When Ba2SnRuO6 in P4/mmm is calculated with WC (remark: doubtful: it includes the strain energy of another functional's geometry), the E_form is -2.01 eV per atom.

When MnCoPtNi in Pmmm (-1.5% biaxial strain in the (001) plane) is calculated with GGA-PBE, the total magnetic moment per atom is 1.08 Bohr magnetons per atom.

We ran PET-OMAD-S (machine-learned potential) on Ba3ZrTi2O9 in P4mm and found that its mean atomic volume is 13.3 A^3/atom.

When V5FeO9F3 in Amm2 is calculated with PBE+U, the mean atomic volume is 11.1 A^3/atom.

We ran PET-MAD-S 1.6 (machine-learned potential) on GeSi5N8 in I-4 (-3% uniaxial strain along [110], other dimensions held) and found that its total energy per atom referenced to zero strain is 14.11 meV/atom and its σ (uniaxial, tension positive) is -15.62 GPa.

We ran revPBE on Sn2HfTiO6 in Amm2 (+2.4% uniaxial strain along [001]) and found that its computed VBM–CBM gap is 2.01 eV.

We ran LDA on NiO in Fm-3m (remark: not the ground state; doubtful: it includes the strain energy of another functional's geometry) and found that its E_form is -0.70 eV per atom. Measurements on it find a formation enthalpy of -58.4 kcal/mol (NaCl type, 298 K).

We ran GGA-PBEsol on 3R-AgAlO2 (-1.2% uniaxial strain along [0001]) and found that its computed VBM–CBM gap is 1.64 eV. In experiments on unstrained AgAlO2 (3-layer polytype, R-3m), the band gap is 3.2 eV (powder, diffuse reflectance).

When GeSi2O6 in C222 (-1% biaxial strain in the (001) plane) is calculated with GGA-PBE, the lattice parameter a is 5.116 angstrom, the cell length b is 9.013 angstrom, the cell length c is 5.768 angstrom, the density is 2.807 g/cc, the avg. NN distance r_NN is 1.635 angstrom and the distance from oxygen to the closest atom in its first coordination shell is 1.618 angstrom.

We ran GGA-PBEsol on high-temperature clinoenstatite (MgSiO3) (+2% uniaxial strain along [010]) and found that its computed VBM–CBM gap is 4.54 eV. In experiments on unstrained MgSiO3 (enstatite, Pbca), the band gap is 8.8 eV (300 K, normal-incidence specular reflectance).

When Bi2RuScO6 in P4/mmm (at 8 GPa) is calculated with r²SCAN, the total magnetic moment per atom is 0.13 Bohr magnetons per atom.

We ran r²SCAN on alpha-LiH2N in I-4 (-4.5% biaxial strain in the (110) plane) and found that its average electron effective mass is 0.56 m0.

We ran GGA-PBE on W2MoSi6 in C222 (+2.4% biaxial strain in the (100) plane) (remark: without LO-TO splitting) and found that its highest optical phonon frequency at Γ is 392 cm-1.

When Ba2LaRuO6 in R-3 is calculated with r²SCAN, the max. atomic spin moment m_s is 2.099 μB. Experiment gives Ba2LaRuO6 (P-1) an ordered moment of 1.96 μB (powder, for Ru, neutron diffraction).

When HoCo4B4 in P42/nmc is calculated with GGA-PBE, the lattice parameter a is 4.996 angstrom and the cell length c is 6.960 angstrom. Experiment gives HoCo4B4 (P42/nmc) a = 5.02, c = 7.003 Å (298 K).

We ran MACE-MPA-0+D3(BJ) (machine-learned potential) on tetragonal HfO2 (at 2 GPa) and found that its mean atomic volume is 10.9 A^3/atom. Measurements on HfO2 (P21/c) at ambient pressure find a volume of 11.53 Å³/atom (diffraction).

We ran r²SCAN on calcite-type SrCO3 in R-3c and found that its harmonic mean of the directional hole effective masses is 2.679 m0.

When AsF5 in I4/m (at 0.5 GPa) is calculated with r2SCAN+D3(BJ), the computed VBM–CBM gap is 4.37 eV.

When HfMoO5 in Pm (+1.5% uniaxial strain along [100]) is calculated with PET-OMAD-S+D3(BJ) (machine-learned potential), the total energy per atom referenced to zero strain is 1.336 meV/atom and the σ (uniaxial, tension positive) is 2.068 GPa.

We ran r²SCAN on In3GaP4 in P3m1 (+2% uniaxial strain along [1-100], other dimensions held) and found that its avg. NN distance r_NN is 2.499 angstrom, its distance from phosphorus to the closest atom in its first coordination shell is 2.379 angstrom and its largest P–ligand distance in the first coordination shell is 2.576 angstrom.

We ran GGA-PBEsol on Sn3Ge3Si4 in Imm2 (-0.75% biaxial strain in the (001) plane) and found that its computed VBM–CBM gap is 0.00 eV.

We ran GGA-PBE on an atomically thin sheet of SnSe2 and found that its lowest zone-centre optic mode frequency (negative when imaginary) is 105.9 cm-1.

We ran GGA-PBEsol on Cs3AgO in P63/mmc (-2% biaxial strain in the (10-10) plane) and found that its cell length c is 6.932 angstrom, its density is 4.649 g/cc, its avg. NN distance r_NN is 2.996 angstrom, its distance from cesium to the closest atom in its first coordination shell is 2.769 angstrom, its largest Cs–ligand distance in the first coordination shell is 2.781 angstrom and its lattice strain perpendicular to the (10-10) planes is 0.833 %.

When W3Ge2Si4 in Fmm2 (+1.6% biaxial strain in the (010) plane, other dimensions held) is calculated with GGA-PBEsol, the total energy per atom referenced to zero strain is 12.11 meV/atom and the mean biaxial stress (tension positive) is 8.404 GPa.

When TaZr2NbSi4 in Pmmm is calculated with GGA-PBEsol, the N(E) within ~0.2 eV of E_F is 0.531 states/eV per atom.

When LiAgGeO3 in Pmm2 is calculated with MACE-MPA-0 (machine-learned potential), the E_form is -1.44 eV per atom.

When α-BeSO4 (at 8 GPa) is calculated with GW (G0W0 from PBE), the computed VBM–CBM gap is 10.64 eV.

We ran GGA-PBE on HfNb in R-3m (on the lattice of TiNb) and found that its N(E) within ~0.2 eV of E_F is 1.298 states/eV per atom and its average Fermi velocity is 5.377 10⁵ m/s.

We ran LDA on PdAu4Cu3Sn4 in C2/m (-1.6% uniaxial strain along [010]) and found that its computed VBM–CBM gap is 0.00 eV.

We ran PBEsol0 on CdS in P63mc (on the lattice of CdSe) and found that its computed VBM–CBM gap is 2.06 eV. As measured, unstrained CdS (P63mc) has a band gap of 2.42 eV.

We ran GGA-PBE on TaNb5N6 in Cm (+3% biaxial strain in the (001) plane) and found that its N(E) within ~0.4 eV of E_F is 0.215 states/eV per atom, its total energy per atom referenced to zero strain is 35.05 meV/atom and its mean biaxial stress (tension positive) is 16.94 GPa.

We ran GGA-PBEsol on Co3PtNi3 in R3m (+1% uniaxial strain along [0001]) and found that its lattice parameter a is 2.536 angstrom, its cell length c is 42.87 angstrom, its density is 11.44 g/cc, its avg. NN distance r_NN is 2.464 angstrom, its distance from nickel to the closest atom in its first coordination shell is 2.444 angstrom and its largest Ni–ligand distance in the first coordination shell is 2.662 angstrom.